rhombohedral Al2CuNiPt2 (space group R3m, no. 160) (shear strain of +4.5% between the [1-100] and [11-20] directions) was studied in r2SCAN+rVV10, where its average DOS within approximately ±0.2 eV of the Fermi level equals 0.469 states/eV per atom, its strain energy equals 0.452 meV atom⁻¹ and its shear stress equals 0.184 GPa. Within PBEsol, orthorhombic AlMgY (space group Imma, no. 74) is found to have an average DOS within approximately ±0.2 eV of the Fermi level of 0.810 states/eV per atom, a direction-averaged ω_p of 3.941 eV and a mean ρ_0 × λ over crystal directions of 14.19 10⁻¹⁶ Ω m². tetragonal NiCoTe2O2 (space group P4mm, no. 99) (under biaxial strain of -1.2% in the (001) plane) was studied in r²SCAN, where its average DOS within approximately ±0.2 eV of the Fermi level equals 0.521 states/eV per atom, its spin polarization around the Fermi energy equals 15.75 % and its max. atomic spin moment m_s equals 2.158 μ_B. Within SG4, orthorhombic W2Ta (space group Cmcm, no. 63) is found to have an average DOS within approximately ±0.2 eV of the Fermi level of 0.417 states/eV per atom. body-centered tetragonal indium (under biaxial strain of +3% in the (100) plane) was studied in rev-vdW-DF2, where its average DOS within approximately ±0.2 eV of the Fermi level equals 0.470 states/eV per atom, its mean carrier speed at the Fermi energy equals 14.24 10⁵ m/s, its direction-averaged ω_p equals 9.857 eV, its mean ρ_0 × λ over crystal directions equals 7.562 10⁻¹⁶ Ω m² and its ⟨σ_∥⟩ (tension positive) equals 1.725 GPa. In the lab, unstrained In (I4/mmm) shows a plasma energy of 10.9 eV (unrestricted Drude plus two-Lorentz fit). VSb2 (space group I4/mcm) (-3% biaxial strain in the (110) plane, other dimensions held) was studied in r2SCAN+D3(BJ), where its average DOS within approximately ±0.2 eV of the Fermi level equals 0.635 states/eV per atom, its strain energy equals 33.73 meV atom⁻¹ and its ⟨σ_∥⟩ (tension positive) equals -9.935 GPa. Within HSE06, tetragonal Zn2Mg2La (space group I4/mmm, no. 139) is found to have an average DOS within approximately ±0.2 eV of the Fermi level of 0.640 states/eV per atom. Within PBEsol, tetragonal NiPt2Ti (space group P4/mmm, no. 123) (in the unit cell of ZrPt2Ni) is found to have an average DOS within approximately ±0.2 eV of the Fermi level of 0.437 states/eV per atom, a mean carrier speed at the Fermi energy of 2.240 10⁵ m/s and a max. atomic spin moment m_s of 0.000 μ_B. Within r²SCAN, MoRu3Ge2 (space group P4/mmm) is found to have an average DOS within approximately ±0.2 eV of the Fermi level of 0.494 states/eV per atom. Within r²SCAN, trigonal Nb3VC2P2 (space group P3m1, no. 156) is found to have an average DOS within approximately ±0.2 eV of the Fermi level of 0.368 states/eV per atom. Within OFR2, tetragonal ZnCdHf (space group P4/nmm, no. 129) is found to have an average DOS within approximately ±0.2 eV of the Fermi level of 0.497 states/eV per atom. Within mBEEF, HfAuCu4 (space group F-43m) (+1% biaxial strain in the (001) plane) is found to have an average DOS within approximately ±0.2 eV of the Fermi level of 0.489 states/eV per atom. orthorhombic nitinol (space group Pnma, no. 62) (in the unit cell of TiIr) was studied in r2SCAN+rVV10 (remark: doubtful: the average over energy may be far from the value at the Fermi level itself, and can even change the other way), where its average DOS within approximately ±0.2 eV of the Fermi level equals 0.828 states/eV per atom. Within r²SCAN, NiTe (space group R3m) is found to have an average DOS within approximately ±0.2 eV of the Fermi level of 0.539 states/eV per atom. Within HSE06, orthorhombic MgBa (space group Cmcm, no. 63) (remark: doubtful: it relaxed to a cell whose proportions differ from the given one's by over 8%) is found to have an average DOS within approximately ±0.2 eV of the Fermi level of 0.826 states/eV per atom and a mean carrier speed at the Fermi energy of 2.921 10⁵ m/s. trigonal GaZn2 (space group P-3m1, no. 164) was studied in r2SCAN-L (remark: doubtful: the k-mesh, or the interpolation on it, may be too coarse), where its average DOS within approximately ±0.2 eV of the Fermi level equals 0.276 states/eV per atom. Within MS-B86bl, Ni4N (space group Pm-3m) (+2.4% biaxial strain in the (001) plane) (remark: doubtful: the cells may be in different spin or electronic states, so their differences needn't come from the stated change) is found to have an average DOS within approximately ±0.2 eV of the Fermi level of 1.365 states/eV per atom, a spin polarization around the Fermi energy of -50.56 % and a max. atomic spin moment m_s of 0.805 μ_B. tetragonal GaPt2Mg (space group P4/mmm, no. 123) was studied in MS2, where its average DOS within approximately ±0.2 eV of the Fermi level equals 0.222 states/eV per atom. tetragonal GaNi2Co (space group P4/mmm, no. 123) was studied in WC, where its average DOS within approximately ±0.2 eV of the Fermi level equals 1.170 states/eV per atom, its mean carrier speed at the Fermi energy equals 1.902 10⁵ m/s, its spin polarization around the Fermi energy equals -75.76 % and its max. atomic spin moment m_s equals 1.330 μ_B. Within HSE03, trigonal GeSn6C (space group P3m1, no. 156) (under biaxial strain of -1.2% in the (0001) plane) is found to have an average DOS within approximately ±0.2 eV of the Fermi level of 0.238 states/eV per atom, a strain energy of 2.800 meV atom⁻¹ and a ⟨σ_∥⟩ (tension positive) of -1.286 GPa. Within AM05, trigonal PbSiC (space group P-3m1, no. 164) is found to have an average DOS within approximately ±0.2 eV of the Fermi level of 0.340 states/eV per atom. monoclinic ordered Hf0.5Ti1.5C (space group Pm, no. 6) was studied in r2SCAN+SOC, where its average DOS within approximately ±0.2 eV of the Fermi level equals 0.628 states/eV per atom. cubic Cu4AgLa (space group F-43m, no. 216) was studied in PBEsol, where its average DOS within approximately ±0.2 eV of the Fermi level equals 0.509 states/eV per atom, its Voigt–Reuss–Hill shear modulus equals 38.12 GPa, its Young's modulus (Voigt–Reuss–Hill average) equals 102.8 GPa, its elastic stiffness constant C11 equals 164.3 GPa, its elastic stiffness constant C12 equals 87.00 GPa and its elastic stiffness constant C44 equals 37.76 GPa. tetragonal Cu4Rh2La (space group I4/mmm, no. 139) was studied in r2SCAN-L, where its average DOS within approximately ±0.2 eV of the Fermi level equals 0.923 states/eV per atom.